| formula | symmetry | method | V/N [Å^3/atom] | expt. |
|---|---|---|---|---|
| ordered Sn₀.₂₅Si₀.₇₅ | Pmmn | DFT-r2SCAN | 23.4 | - |
| Cu₂Nb₅ | I4/mmm | PET-OMat-S (machine-learned potential) | 16.7 | - |
| Co₂Sn | P6₃/mmc | DFT-r2SCAN | 13.8 | volume = 12.62 Å³/atom (diffraction) |
| ThSi2-type uranium disilicide | - | DFT-PBEsol | 17.3 | volume = 18.14 Å³/atom (diffraction) |
| perovskite yttrium scandate | - | DFT-r2SCAN | 12.3 | - |
| Cu₂HfRh₄Si | P4/mmm | DFT-PBEsol | 13.4 | - |
| ordered ReSe₁.₂₅Te₀.₇₅ | P3m1 | r²SCAN+D3(BJ) | 22.7 | - |
| Co₃Y | R-3m | DFT-PBEsol | 13.8 | volume = 14.77 Å³/atom (diffraction) |